Benchmark for ThCr2Si2-type BaZn2P2

Lattice constant c: calculated: DFT (PBEsol) 13.02 Å; r2SCAN meta-GGA 13.28 Å | experiment: 13.228 Å (diffraction)
Lattice constant a: calculated: r2SCAN meta-GGA 4.002 Å; DFT (PBEsol) 3.97 Å | experiment: 4.019 Å (diffraction)
Volume: calculated: PET-OMAD-S (machine-learned potential) 20.51 Å³/atom; DFT (PBEsol) 20.41 Å³/atom; LAK 22.13 Å³/atom; DFT (PBE) 21.52 Å³/atom; HSE06 hybrid DFT 21.47 Å³/atom; DFT-LDA 19.83 Å³/atom; PET-OMat-S (machine-learned potential) 21.8 Å³/atom; optB88-vdW 21.44 Å³/atom; r2SCAN meta-GGA 21.27 Å³/atom; PET-MAD-S 1.6 (machine-learned potential) 21.25 Å³/atom; MACE-MPA-0 (machine-learned potential) 22.21 Å³/atom; PW91 21.22 Å³/atom; HSEsol 20.72 Å³/atom; BLYP 23.02 Å³/atom | experiment: 21.37 Å³/atom (diffraction)